Calculated properties

lithium iron arsenide(100) slab (No. 129), 7.6 Å thin film
functional: revPBE
net magnetic moment: 0.59 μB/atom

Hf₂ZrNbN₄ (No. 65), F-on-N substitution (F_N) (next to 4 Hf, 1 Nb and 1 Zr), sublattice concentration 1/16
functional: DFT-PBEsol
lattice constant a: 6.348 Å
lattice constant b: 9.009 Å
lattice constant c: 3.186 Å
mean distance from the doped site to its 6 nearest neighbours: 2.414 Å
change in volume per atom: 1.129 %

rhombohedral elemental bismuth(11-20) slab (No. 166), 11.3 Å thin film
functional: PET-OMat-S (machine-learned potential)
surface energy: 0.54 J/m2
experiment: Bi (phase not stated): mean surface energy = 0.5 J/m² (513 K)

RuPt(11-20) slab (No. 187), 8.2 Å thin film
functional: DFT (r2SCAN)
mean distance to the nearest neighbour: 2.579 Å
distance between the film's outermost nuclei: 6.787 Å
shortest distance between two atoms: 2.475 Å

ZrPbSiO₆ (No. 3)
functional: DFT-PBE
volume: 21.7 Å³/atom

CoNi (No. 59)
functional: DFT-PBEsol
density of states within about 0.2 eV of the Fermi level: 1.044 states/eV per atom
mean Fermi velocity: 2.863 10⁵ m/s
spin polarisation near the Fermi level: -72.67 %
largest spin moment on one atom: 1.753 μB
experiment: CoNi (Fm-3m): ordered moment = 1.8 μB (for Co, neutron diffraction)

Ru₂Cu₃Al₅ (No. 123), Zn-on-Al substitution (Zn_Al) (next to 6 Al and 8 Ru), sublattice concentration 1/20
functional: vdW-DF2
density of states within about 0.4 eV of the Fermi level: 0.340 states/eV per atom

chalcopyrite copper indium ditelluride, Hg-on-In substitution (Hg_In), sublattice concentration 1/8
functional: DFT-PBE
computed gap between filled and empty levels: 0.000 eV

Hf₂TiSiO₈ (No. 6)
functional: DFT-PBEsol
density: 7.181 g/cm³
mean distance to the nearest neighbour: 1.825 Å
lattice constant a: 5.384 Å
lattice constant b: 3.575 Å
lattice constant c: 6.866 Å
β of the conventional cell: 101.0 °

scandium sesquitelluride (No. 166), 2D sheet, 1L
functional: DFT (LDA)
formation energy: -1.15 eV/atom

TiRuO₄ (No. 65)
functional: DFT-PBE
volume: 10.8 Å³/atom

In2AlN3 (Cmc21)
functional: PET-OMat-S (machine-learned potential)
formation energy: -0.45 eV/atom

Cs₄PdPtC₄ (No. 164)
functional: hybrid DFT (HSE06)
computed widest gap near the Fermi level: 2.305 eV
computed gap between filled and empty levels: 2.305 eV

germanium(II) selenide, 2D sheet
functional: DFT-PBE
ionization energy: 4.52 eV

RuO2 (P42/mnm), (001) surface, 4.6 Å film
functional: DFT-PBE
density of states within about 0.2 eV of the Fermi level: 0.744 states/eV per atom

trinickel tetrasulfide (No. 141), Ga-on-Ni substitution (Ga_Ni) (6-fold site), sublattice concentration 1/12
functional: PET-OMat-S (machine-learned potential)
substitution energy: -0.02 eV

In₂NAs (No. 156)
functional: DFT-PBEsol
lattice constant a: 3.864 Å
lattice constant c: 6.578 Å
density: 6.220 g/cm³
mean distance to the nearest neighbour: 2.290 Å
shortest distance between two atoms: 2.161 Å

Cs₅RbCl₆(10-10) slab (No. 164), 12.6 Å thin film
functional: HSE06@PBE
computed smallest direct gap: 4.538 eV

NbSb₃O₁₀ (No. 8)
functional: DFT-PBEsol
density: 5.206 g/cm³
mean distance to the nearest neighbour: 1.968 Å
lattice constant a: 10.28 Å
lattice constant b: 3.914 Å
lattice constant c: 9.808 Å
β of the conventional cell: 92.52 °

RbMg₄ScAs₄ (No. 10), neutral Sc antisite on the Mg site (Sc_Mg) (7-fold site), 30-atom host supercell
functional: DFT-PBE
remark: doubtful
net spin moment of the cell: 0.009 μB
largest spin moment on one atom: 0.003 μB

CuPt-ordered GaP₀.₅As₀.₅, S-on-As substitution (S_As), sublattice concentration 1/7
functional: PBE+D4
remark: doubtful: it includes the strain energy of another functional's geometry
substitution energy: 0.05 eV

In₃Al₂GaP₃As₃ (No. 8)
functional: RPBE
remark: doubtful: it includes the strain energy of another functional's geometry
energy of mixing from InAlPAs and InGaPAs in the R3m structure: 1.350 meV/atom

HfVSe₄ (No. 10), 2D sheet, N = 2 layers
functional: DFT-PBE
work function: 5.37 eV

Bi₂Te₂Se (No. 166), 2D sheet, 1L
functional: r2SCAN+D3(BJ)
computed band gap: 1.20 eV
experiment: bulk Bi2Te2Se (R-3m): band gap = 0.3 eV

Sc2O3 (R-3c), (0001) surface, 4.8 Å film
functional: DFT (r2SCAN)
electron affinity: 1.10 eV

ScInO₃(0001) slab (No. 148), 14.3 Å thin film
functional: DFT (LDA)
ionization energy: 6.54 eV

wurtzite copper monochloride(10-10) slab (No. 186), 9.9 Å thin film
functional: DFT-PBEsol
remark: doubtful: it includes the strain energy of another functional's geometry
surface energy: -0.03 J/m2

YZnAsO (No. 129)
functional: DFT-PBEsol
computed band gap: 1.14 eV
experiment: band gap = 1.9 eV (optical)

CuPt-ordered GaAs₀.₅Sb₀.₅(11-20) slab (No. 160), 8.3 Å thin film
functional: DFT-PBEsol
surface energy: 0.55 J/m2

orthorhombic perovskite strontium hafnium oxide(001) slab (No. 62), 11.5 Å thin film
functional: DFT (LDA)
remark: doubtful: it includes the strain energy of another functional's geometry
surface energy: 1.55 J/m2

GeSiO4 (I41/amd)
functional: DFT-PBE
volume: 9.5 Å³/atom

CdGeBr₄Cl₂, 2D sheet
functional: DFT-PBEsol
mean distance to the nearest neighbour: 2.448 Å
height between the outermost atoms: 3.008 Å
lattice constant a: 6.475 Å
lattice constant b: 11.48 Å
mean distance from Br to its 2 nearest neighbours: 2.609 Å
mean distance from Cl to its 2 nearest neighbours: 2.487 Å